| crystal | symmetry | system | functional | calculated direct band gap [eV] | experiment |
|---|---|---|---|---|---|
| diamond cubic Si | Fd-3m | at 6 GPa | PBE0@PBE | 3.941 | Si (Fd-3m) at ambient pressure: smallest direct gap = 3.48 eV |
| B2 CsBr | - | - | PBEsol | 4.425 | band gap = 7.3 eV |